Crystal & Space group & Case & Functional & Cell volume per atom [Å³ per atom] & experiment \\
\hline
Ca2Al5F19 & P-1 & no spin & r2SCAN meta-GGA & 11.4 & - \\
Tl5PbSi3 & P21/m & - & r2SCAN meta-GGA & 27.0 & - \\
CrTa2O6 & P21/c & - & r²SCAN+U & 11.6 & volume = 11.64 Å³/atom (diffraction) \\
monoclinic As₃CrFe₃ & #12 & - & r²SCAN+rVV10 & 15.0 & - \\
full-Heusler AlCo₂Fe & - & - & r2SCAN meta-GGA & 11.3 & - \\
FeTe4 & P21/c & - & r²SCAN+rVV10 & 26.5 & - \\
tetragonal AgCaF₅Sr & #129 & - & r2SCAN meta-GGA & 14.5 & - \\
hexagonal Co₃Mo₂Si & #194 & - & r2SCAN meta-GGA & 11.9 & - \\
monoclinic GeNb₇ & #11 & - & r2SCAN meta-GGA & 17.8 & - \\
orthorhombic Nb₂O₇Zr & #52 & - & r²SCAN+rVV10 & 12.2 & - \\
trigonal Ba₂IrO₉Ta₂Tl & #164 & - & r2SCAN meta-GGA & 13.3 & - \\
triclinic NiO₅V₂ & #2 & - & r²SCAN+U & 11.0 & - \\